DFT results

We ran PBEsol on Li2Fe2PAs (space group P4mm) and found that its a is 3.702 Å and its cell parameter along the c axis is 5.986 Å.
We ran PBE on WMoN2 (space group P6_3/mmc, No. 194) and found that its a is 2.852 Å and its cell parameter along the c axis is 11.51 Å.
When In5SiGa2Te2Se6 (space group P3m1) (close pair) is calculated with r2SCAN+D3(BJ), the a is 7.937 Å, the cell parameter along the c axis is 17.16 Å and the shortest Si–Si distance is 3.147 Å.
In experiments on SrCuO2 (Cmcm), a = 3.574, b = 16.332, c = 3.911 Å (orthorhombic, zigzag Cu-O chains, powder X-ray diffraction, on the paper's own axes). We ran PBE on orthorhombic SrCuO2 and found that its a is 3.656 Å, its unit cell dimension b is 16.27 Å and its cell parameter along the c axis is 3.983 Å.
In experiments on SiP2 (Pa-3), a = 5.681 Å (diffraction). We ran PBEsol on pyrite-type SiP2 (space group Pa-3) and found that its a is 5.692 Å.
We ran PBE on a La_{Y} center in YB6 (space group Pm-3m, No. 221) (1 out of 8) and found that its a is 4.105 Å, its ⟨dNN⟩ (dopant site, 24-fold coordination) is 3.024 Å and its relative change in volume per atom is 0.532 %.
When In substituting for Cd (next to 1 F and 3 O) in LiCd5O3F5 (space group R3m) (1 in 10) is calculated with PBEsol, the a is 6.667 Å, the cell parameter along the c axis is 16.18 Å, the ⟨dNN⟩ (dopant site, 4-fold coordination) is 2.085 Å and the relative change in volume per atom is -0.714 %.
Experiment gives TaCo2 (P63/mmc) a = 4.797, c = 7.827 Å (α, MgZn2 type, X-ray diffraction). We ran PBE on C14 TaCo2 (space group P63/mmc) and found that its a is 4.765 Å and its cell parameter along the c axis is 7.743 Å.
We ran r2SCAN on Sn2Si3CGe4 (space group Imm2, No. 44) and found that its a is 3.878 Å, its unit cell dimension b is 3.935 Å and its cell parameter along the c axis is 27.98 Å.
We ran PBEsol on an Al_{Si} center in SnGeSi2O8 (space group Immm, No. 71) (Al doping level: 16.7%) and found that its a is 5.781 Å, its unit cell dimension b is 6.191 Å, its cell parameter along the c axis is 6.318 Å, its ⟨dNN⟩ (dopant site, 6-fold coordination) is 1.908 Å and its relative change in volume per atom is 1.241 %.
When a Sn_{Ga} center in CdInGaSe4 (space group I-4, No. 82) (1 out of 5) is calculated with PBE, the a is 5.899 Å, the cell parameter along the c axis is 11.68 Å, the ⟨dNN⟩ (dopant site, 4-fold coordination) is 2.716 Å and the relative change in volume per atom is 2.331 %.
We ran r2SCAN on Al substituting for Ga in A15 Nb3Ga (space group Pm-3n) (25% Al) and found that its a is 5.164 Å, its ⟨dNN⟩ (dopant site, 12-fold coordination) is 2.887 Å and its relative change in volume per atom is 0.198 %.
When SrCaOsH6 (space group F-43m) is calculated with r2SCAN, the a is 7.435 Å.
When an In_{Sn} center in SnGeN2 (space group Ima2, No. 46) (1 out of 8) is calculated with r2SCAN, the a is 5.655 Å, the unit cell dimension b is 7.737 Å, the cell parameter along the c axis is 5.076 Å, the ⟨dNN⟩ (dopant site, 3-fold coordination) is 2.308 Å and the relative change in volume per atom is -0.424 %.
We ran PBE+D3(BJ) on a P_{S} center (site 3 of 7) in Hf2Sn3S7Se3 (space group P3m1, No. 156) (P doping level: 4.76%) and found that its a is 3.685 Å, its cell parameter along the c axis is 29.01 Å, its ⟨dNN⟩ (dopant site, 3-fold coordination) is 2.568 Å and its relative change in volume per atom is -1.260 %.
When NaLiNb2Br12 (space group Pc, No. 7) is calculated with PBE+D3(BJ), the a is 6.552 Å, the unit cell dimension b is 7.103 Å, the cell parameter along the c axis is 19.75 Å, the crystal density is 4.244 g/cc, the mean nearest-neighbor separation is 2.551 Å and the lattice parameter β (conventional cell) is 90.88 deg.
When MgCd2S3 (space group Imm2, No. 44) is calculated with r2SCAN, the a is 4.108 Å, the unit cell dimension b is 12.31 Å, the cell parameter along the c axis is 5.796 Å, the crystal density is 3.912 g/cc, the mean nearest-neighbor separation is 2.478 Å and the shortest interatomic contact is 2.441 Å.
We ran PBE on an Al_{Si} center (site 4 of 7) in Ge5Si7 (space group P3m1, No. 156) (1 out of 21) and found that its a is 3.968 Å, its cell parameter along the c axis is 19.34 Å, its ⟨dNN⟩ (dopant site, 4-fold coordination) is 2.470 Å and its relative change in volume per atom is 0.706 %.
Measurements on GeO2 (P3221) find a = 4.987, c = 5.652 Å (alpha-quartz type, 300 K, diffraction) and a density of 4.25 g/cm³ (hexagonal, 298 K). When alpha-quartz GeO2 is calculated with PBE, the a is 5.088 Å, the cell parameter along the c axis is 5.766 Å, the crystal density is 4.031 g/cc, the mean nearest-neighbor separation is 1.766 Å and the mean interatomic distance between germanium and its 4 nearest neighbouring atoms is 1.768 Å.
When W3MoSe5Te3 (space group P3m1, No. 156) is calculated with rev-vdW-DF2, the a is 3.386 Å and the cell parameter along the c axis is 26.95 Å.
Measurements on Bi2Se2Te (R-3m) find a = 4.218, c = 29.24 Å (tetradymite type) and a density of 7.94 g/cm³ (skippenite, calculated from X-ray cell). When tetradymite-type Bi2Se2Te is calculated with PBE+D3(BJ), the a is 4.234 Å, the cell parameter along the c axis is 28.91 Å, the crystal density is 7.808 g/cc, the mean nearest-neighbor separation is 2.949 Å and the average layer spacing d_avg is 9.638 Å.
When a S_{C} center (site 3 of 5) in Si6C5Ge (space group Cm, No. 8) (1 out of 15) is calculated with PBE, the a is 11.16 Å, the unit cell dimension b is 3.192 Å, the cell parameter along the c axis is 9.800 Å, the mean shortest interatomic distance from the doping site is 2.177 Å and the relative change in volume per atom is 3.656 %.
We ran PBEsol on Li2ScBiS4 (space group C2/m, No. 12) and found that its a is 12.33 Å, its unit cell dimension b is 3.776 Å, its cell parameter along the c axis is 6.675 Å, its crystal density is 4.298 g/cc, its mean nearest-neighbor separation is 2.618 Å and its lattice parameter β (conventional cell) is 99.90 deg.
When Ba2TiSnO6 (space group Pmm2, No. 25) is calculated with PBE, the a is 4.098 Å, the unit cell dimension b is 8.140 Å and the cell parameter along the c axis is 4.179 Å.
When a (001) film of SiO2 (about 9 Å thick) is calculated with LDA, the a is 7.010 Å, the unit cell dimension b is 7.010 Å, the mean nearest-neighbor separation is 1.586 Å and the z_max − z_min of the atomic positions is 7.391 Å.
We ran PBE on a Nb_{Ti} center in TiCuSb (space group P6_3/mmc, No. 194) (1 out of 12) and found that its a is 4.541 Å, its cell parameter along the c axis is 5.748 Å, its ⟨dNN⟩ (dopant site, 14-fold coordination) is 2.971 Å and its relative change in volume per atom is 0.127 %.
In experiments on Al4C3 (R-3m), a = 3.338, c = 25.117 Å (D7_1) and the density is 2.99 g/cm³ (theoretical density). When rhombohedral Al4C3 is calculated with LDA, the a is 3.312 Å, the cell parameter along the c axis is 24.77 Å, the crystal density is 3.048 g/cc, the mean nearest-neighbor separation is 1.950 Å and the shortest interatomic contact is 1.904 Å.
When BN (P-6m2) is measured, a = 2.504, c = 6.674 Å (α-BN, graphite type). When BN (hexagonal B12) is measured, the density is 2.25 g/cm³ (X-ray density). When BN (space group P-6m2) is calculated with rVV10, the a is 2.520 Å, the crystal density is 2.280 g/cc, the mean nearest-neighbor separation is 1.455 Å and the average layer spacing d_avg is 3.287 Å.
We ran PBE on a (110)-oriented slab of ZnO (roughly 10 angstroms thick) and found that its a is 3.273 Å, its unit cell dimension b is 4.629 Å, its mean nearest-neighbor separation is 1.952 Å and its z_max − z_min of the atomic positions is 8.195 Å.
We ran PBE on Bi substituting for In in PtIn2 (space group Fm-3m) (1 in 16) and found that its a is 6.499 Å, its ⟨dNN⟩ (dopant site, 4-fold coordination) is 2.863 Å and its relative change in volume per atom is 1.520 %.
We ran PBEsol on ScVB2 (space group P2_1/m, No. 11) and found that its a is 4.608 Å, its unit cell dimension b is 3.050 Å, its cell parameter along the c axis is 6.110 Å, its crystal density is 4.556 g/cc, its mean nearest-neighbor separation is 2.063 Å and its lattice parameter β (conventional cell) is 93.93 deg.
When Mn3AgN (space group C222, No. 21) is calculated with PBEsol, the a is 5.521 Å, the unit cell dimension b is 5.523 Å and the cell parameter along the c axis is 3.786 Å.